Calculated properties

The (10$\bar{1}$1) facet of BaMg$_{2}$Ag$_{2}$Ga$_{2}$ (R$\bar{3}$m) (d$_{slab}$ = 3.9 Å) was studied in optPBE-vdW, where its work function equals 3.71 eV.
A Ni atom occupying an Au lattice site (Ni$_\text{Au}$) (next to 4 Au and 8 Pd) in TiPd$_{4}$Au$_{3}$ (C2/m) (1 of 12 replaced) was studied in r2SCAN, where its substitutional energy equals 0.74 eV.
RhAsP (P2$_{1}$/c) was studied in MACE-MPA-0 (machine-learned potential), where its formation enthalpy equals -0.59 eV atom⁻¹.
Within r2SCAN, the (11$\bar{2}$0) facet of MoRhCo$_{2}$ (P3m1) (d$_{slab}$ = 8.0 Å) is found to have a net magnetic moment μ of 1.01 μ_B/atom.
A neutral missing Rh atom (v$_\text{Rh}$) in YRuRh$_{2}$C (P4/mmm) (30-atom cell, chemical potentials of the pure elements) was studied in HSE06 (remark: doubtful: it includes the strain energy of another functional's geometry), where its formation energy equals 1.37 eV.
Within PBEsol, Cd$_{3}$Zn$_{3}$S$_{4}$Se$_{2}$ (Cm) is found to have a m$_{e}$* of 0.11 m₀.
A neutral missing Hf atom (v$_\text{Hf}$) in NaAg$_{3}$HfS$_{4}$ (P$\bar{4}$3m) (36-atom cell, chemical potentials of the pure elements) was studied in r2SCAN, where its formation energy equals 8.32 eV.
Within PBEsol, tetragonal SrTiO3 (I4/mcm) is found to have a theoretical largest energy gap near the Fermi level of 1.976 eV and a theoretical energy separation between the highest filled and lowest empty states of 1.976 eV. In experiments on it, the band gap is 3.22 eV (perovskite, single crystal, 8 K, photoluminescence).
Within PBEsol, a neutral Al vacancy in Ag6InAl (P4/mmm) (32-atom cell, from the pure elements) is found to have a formation energy of 1.13 eV.
The (010) facet of RbTlAu$_{2}$I$_{4}$ (I222) (d$_{slab}$ = 12.8 Å) was studied in HSE06, where its E$_{vac}$ − E$_{CBM}$ equals 2.91 eV.
In$_{3}$B$_{2}$P$_{2}$As$_{3}$ (Cm) was studied in r2SCAN, where its density of states N(E) averaged over approximately E$_{F}$ ± 0.4 eV equals 0.041 states/eV per atom.
A neutral missing Cu atom (v$_\text{Cu}$) in Pt$_{2}$Cu$_{2}$Al (R$\bar{3}$m) (35-atom cell, chemical potentials of the pure elements) was studied in HSE06 (remark: doubtful: it includes the strain energy of another functional's geometry), where its formation energy equals 1.18 eV.
A free-standing 2D crystal of PbZnSeTe (P3m1) (1L) was studied in r2SCAN+rVV10, where its theoretical energy gap equals 1.58 eV.
Pt$_{4}$S$_{2}$Se$_{3}$Te$_{3}$ (P1) was studied in r2SCAN, where its density of states N(E) averaged over approximately E$_{F}$ ± 0.4 eV equals 0.284 states/eV per atom.
Within HSE06, MgY$_{2}$S$_{3}$ (P$\bar{3}$m1) (remark: doubtful) is found to have a density of states N(E) averaged over approximately E$_{F}$ ± 0.2 eV of 0.224 states/eV per atom.
Neutral interstitial N (N$_\text{i}$) in Pd$_{5}$CdP (P4/mmm) (28-atom cell, chemical potentials of the pure elements) was studied in PBEsol, where its formation energy equals 2.29 eV.
Within HSE06, neutral interstitial H (H$_\text{i}$) in ScRuRh$_{2}$B (P4/mmm) (supercell size: 30 atoms) is found to have a density of states N(E) averaged over approximately E$_{F}$ ± 0.4 eV of 0.356 states/eV per atom.
MoVS$_{3}$Se (Pmm2) was studied in rVV10, where its density of states N(E) averaged over approximately E$_{F}$ ± 0.4 eV equals 0.584 states/eV per atom.
Within PET-OMat-S (machine-learned potential), a neutral Sr vacancy in Sr2CaPt7Si2 (C2/m) (36-atom cell, from the pure elements) is found to have a formation energy of 2.39 eV.
V substituting for Ti in a sheet of TiBr2 (25% V) was studied in PBEsol+SOC, where its largest absolute orbital contribution to an atom's magnetic moment equals 0.003 Bohr magnetons.
An In atom occupying a Mo lattice site (In$_\text{Mo}$) in MoP$_{2}$ (Cmc2$_{1}$) (with 8.33% indium) was studied in r2SCAN, where its density of states N(E) averaged over approximately E$_{F}$ ± 0.4 eV equals 0.228 states/eV per atom.
W$_{3}$PN$_{2}$ (P$\bar{6}$2c) was studied in PBEsol, where its density of states N(E) averaged over approximately E$_{F}$ ± 0.4 eV equals 0.493 states/eV per atom.
Neutral interstitial Xe (Xe$_\text{i}$) in Sr$_{2}$CaIr (Pnma) (supercell size: 32 atoms) was studied in HSE03, where its density of states N(E) averaged over approximately E$_{F}$ ± 0.4 eV equals 0.467 states/eV per atom.
Within LDA, a Sn atom occupying an In lattice site (Sn$_\text{In}$) in InBi (P$\bar{6}$m2) (1 of 18 replaced) (remark: doubtful) is found to have a substitutional energy of 0.10 eV.
Within MS1, a Sb atom occupying a W lattice site (Sb$_\text{W}$) in Ta$_{2}$WMoS$_{8}$ (P$\bar{6}$m2) (1 of 4 replaced) (remark: doubtful: it includes the strain energy of another functional's geometry) is found to have a substitutional energy of 4.70 eV.
A neutral missing Ta atom (v$_\text{Ta}$) in Bi$_{3}$TaO$_{7}$ (C222$_{1}$) (supercell size: 44 atoms) was studied in TASK, where its cell spin magnetic moment equals 0.999 Bohr magnetons and its largest atomic spin magnetic moment equals 0.152 Bohr magnetons.
Within r2SCAN, Tl substituting for Ga in chalcopyrite CuGaSe2 (I-42d) (25% Tl) is found to have a cell length a of 5.673 Å, a c lattice constant of 11.31 Å, a mean distance between the dopant and its 4 nearest neighbours of 2.665 Å and a relative change in volume per atom of 4.323 %.
A neutral missing In atom (v$_\text{In}$) in PdAu$_{3}$Cu$_{2}$In$_{3}$ (P$\bar{6}$2m) (supercell size: 27 atoms) was studied in r2SCAN, where its density of states N(E) averaged over approximately E$_{F}$ ± 0.4 eV equals 0.308 states/eV per atom.
Within r2SCAN, ScTi$_{3}$Co$_{2}$Ni$_{6}$ (Cm) (remark: doubtful: a missing or small moment may come from starting with too little spin, or none) is found to have a volume per atom of 12.4 Å³ per atom.
Within PBEsol, a neutral Cs self-interstitial (Cs$_\text{i}$) in ordered Cs$_{0.5}$Rb$_{0.5}$H (P4/mmm) (32-atom cell, chemical potentials of the pure elements) is found to have a formation energy of 4.47 eV.
Within DSH, an As atom occupying a Te lattice site (As$_\text{Te}$) in K$_{3}$NbSe$_{2}$Te$_{2}$ (Fmm2) (1 of 8 replaced) (remark: doubtful) is found to have a theoretical largest energy gap near the Fermi level of 1.602 eV.
Within PBEsol, an O atom occupying a N lattice site (O$_\text{N}$) (site 6 of 7) in HfTi$_{3}$Cr$_{3}$N$_{7}$ (I4mm) (with 7.14% oxygen) (remark: not the ground state) is found to have a density of states N(E) averaged over approximately E$_{F}$ ± 0.4 eV of 0.457 states/eV per atom, a degree of spin polarisation around E$_{F}$ of 11.50 %, a cell spin magnetic moment of 13.93 Bohr magnetons and a largest atomic spin magnetic moment of 2.365 Bohr magnetons.